Simulation summary

Compound; Space group; Functional; Calculated bandgap [eV]; expt.
niobium indium carbide MAX phase; P6_3/mmc; revTPSS; 0.00; band gap = 0 eV (a metal, no gap)
CsCaClI2; P4/mmm; HSE06@PBE; 4.97; -
AlScGa6N8; C2/m; r2SCAN; 1.17; -
omeiite (OsAs2); Pnnm; GW (G0W0@PBE); 1.01; band gap = 0.9 eV (powder, 300 K, optical reflectance)